DFT results

We ran DFT (LDA) on monoclinic ordered Ge0.25Sn0.75O (Cm) (at 2 GPa) and found that its theoretical band-gap energy is 1.2 eV. When monoclinic In6PAs2Sb3 (Cm) (+1% (100) biaxial strain) is calculated with DFT-r2SCAN, the a is 5.845 angstrom, the lattice parameter b is 5.919 angstrom, the cell length c is 18.47 angstrom, the D_calc is 6.420 g cm⁻³, the nearest-neighbor distance averaged over all atoms is 2.787 angstrom and the shortest center-to-vertex distance in the In coordination polyhedron is 2.650 angstrom. We ran PET-OMat-S (machine-learned potential) on tetragonal Ta3Nb4Ru7 (P4mm) and found that its elastic modulus C44 is 62.24 GPa. Experimentally, BaSi2 (P-3m1) has a volume of 25.20 Å³/atom (diffraction). When EuGe2-type BaSi2 is calculated with DFT-PBEsol, the V/N is 25 Å³/atom. We ran r²SCAN+rVV10 on orthorhombic BN (Fmm2) ([100] axis strained uniaxially by +2.4%) and found that its electron effective mass m* is 0.47 m0. We ran DFT-PBE on monoclinic AgAlSSe (Cc) (+0.75% (010) biaxial strain) and found that its electron effective mass m* is 0.17 m0. When NaRb3H4 (Pmmm) is calculated with PET-OMat-S (machine-learned potential), the lowest optical-branch frequency at the BZ center (negative for an imaginary mode) is -243.3 1/cm. When orthorhombic Cs2Tl3VO4 (Ibam) is calculated with DFT-r2SCAN, the total magnetic moment per atom is 0.0 Bohr magnetons per atom. We ran DFT-PBEsol on tetragonal Fe6CoPt (P4/mmm) (+3% equibiaxial strain in (001), other strain components zero) and found that its electronic density of states near the Fermi level (within about 0.2 eV) is 0.616 states/eV per atom, its spin polarization P close to the Fermi level is -45.31 %, its maximum atom-resolved spin moment is 2.757 μB and its mean in-plane stress σ∥ (positive = tensile) is 11.85 GPa. When WSiC2 (P63mc) is calculated with DFT-PBE (remark: without LO-TO splitting), the ω_max(Γ) is 765 1/cm. When cubic ScYOsMg (F-43m) is calculated with DFT-PBE, the electronic density of states near the Fermi level (within about 0.2 eV) is 0.700 states/eV per atom and the average electron speed at the Fermi level is 3.861 10⁵ m/s. We ran DFT-r2SCAN on monoclinic ordered W0.25Mo0.75O3 (Pm) and found that its theoretical band-gap energy is 1.7 eV. We ran PET-OMat-S (machine-learned potential) on rhombohedral ordered Sn0.3Ge0.4Si0.3 (R3m) (sheared by +5.4% between the [1-100] and [0001] axes) and found that its ΔE vs. the undeformed cell is 7.276 meV atom⁻¹ and its shear stress τ is 1.601 GPa. When CrMnSe2 (P4/mmm) is calculated with DFT-r2SCAN, the total magnetic moment per atom is 2.2 Bohr magnetons per atom. When rhombohedral TiCuAl2 (R3m) is calculated with PET-OMat-S (machine-learned potential), the G_VRH is 37.83 GPa, the VRH Young's modulus is 100.9 GPa, the elastic modulus C11 is 140.5 GPa, the elastic modulus C12 is 98.50 GPa, the elastic modulus C13 is 48.01 GPa and the elastic modulus C33 is 246.2 GPa. We ran PET-MAD-S 1.6+D3(BJ) (machine-learned potential) on rhombohedral Ga4Al3As7 (R3m) (R3m ordered phase, 14% dissimilar pairs) and found that its V/N is 22 Å³/atom. When Li2CdPb (Fm-3m) is calculated with DFT-PBE, the E_form is -0.3 eV/atom. When a 2D sheet of ReMoO6 is calculated with DFT-PBE, the nearest-neighbor distance averaged over all atoms is 1.803 angstrom, the vertical distance between the top and bottom atoms is 6.305 angstrom, the a is 3.748 angstrom, the lattice parameter b is 3.771 angstrom and the average of the 5 shortest interatomic distances from the Re site is 1.860 angstrom. We ran GLLB-SC on PbCdS2 (P3m1) (at 2 GPa) and found that its electron effective mass m* is 0.45 m0. We ran DFT-PBEsol on orthorhombic ordered Ge0.25Si0.75 (Pmn21) (+0.75% (001) biaxial strain) and found that its V/N is 21 Å³/atom. As measured, TiAl2 (Cmmm) has a = 3.959, b = 12.094 Å (diffraction, on the paper's own axes). As measured, unstrained TiAl2 (I41/amd) has a density of 3.512 g/cm³ (X-ray density). We ran DFT-PBE on TiAl2 (Cmmm) (+2% uniaxial strain along [010]) and found that its a is 3.916 angstrom, its lattice parameter b is 12.39 angstrom, its cell length c is 3.988 angstrom, its D_calc is 3.495 g cm⁻³, its nearest-neighbor distance averaged over all atoms is 2.747 angstrom and its shortest center-to-vertex distance in the Al coordination polyhedron is 2.731 angstrom. When monoclinic RuNbO4 (P21/c) is calculated with MACE-MPA-0 (machine-learned potential) (remark: without LO-TO splitting), the ω_max(Γ) is 691 1/cm. When Sn8Ge7C (F-43m) is calculated with DFT-PBEsol, the electronic density of states near the Fermi level (within about 0.4 eV) is 0.156 states/eV per atom, the G_VRH is 27.07 GPa, the VRH Young's modulus is 68.67 GPa, the elastic modulus C11 is 75.54 GPa, the elastic modulus C12 is 36.29 GPa and the elastic modulus C44 is 33.58 GPa. We ran DFT (LDA) on monoclinic ordered Hf0.5Zr0.5O2 (Pc) ([010] axis strained uniaxially by +1%) and found that its ΔE vs. the undeformed cell is 1.121 meV atom⁻¹ and its uniaxial stress (tension positive) is 3.252 GPa. When a 2D sheet of HfSnSe4 (biaxially strained in plane by +1%) is calculated with DFT-PBEsol, the nearest-neighbor distance averaged over all atoms is 2.683 angstrom, the vertical distance between the top and bottom atoms is 3.149 angstrom, the shortest center-to-vertex distance in the Hf coordination polyhedron is 2.669 angstrom and the maximum first-shell Hf–neighbour separation r_max is 2.693 angstrom. When trigonal Cu2InGaO4 (P-3m1) is calculated with rSCAN (remark: doubtful), the harmonic mean of the directional hole effective masses is 3.106 m0. When tetragonal ScGa2AlO6 (P4/mmm) is calculated with MACE-MPA-0 (machine-learned potential), the V/N is 12 Å³/atom. When orthorhombic Cd3SeTe2 (Imm2) (+2.25% equibiaxial strain in (001), other strain components zero) is calculated with DFT-PBE, the theoretical band-gap energy is 0.3 eV. When rhombohedral Mn3TeO6 (R3) is calculated with PET-OMat-S (machine-learned potential), the bulk modulus K is 129 GPa. When rhombohedral PdNiSi4 (R-3m) (at 2.5 GPa) is calculated with DFT-PBEsol, the a is 3.917 angstrom, the cell length c is 19.31 angstrom, the D_calc is 5.388 g cm⁻³, the nearest-neighbor distance averaged over all atoms is 2.352 angstrom and the average of the 8 shortest interatomic distances from the Pd site is 2.452 angstrom. When trigonal Al3B3N4Sb2 (P3m1) is calculated with revTPSS (remark: doubtful: it includes the strain energy of another functional's geometry), the E_form is 0.1 eV/atom. As measured, SnS (orthorhombic (GeS-type, Pnma)) has a band gap of 1.09 eV (single crystal, 300 K, optical absorption). When TlI-type SnS is calculated with HSE06@PBE, the theoretical band-gap energy is 0.7 eV.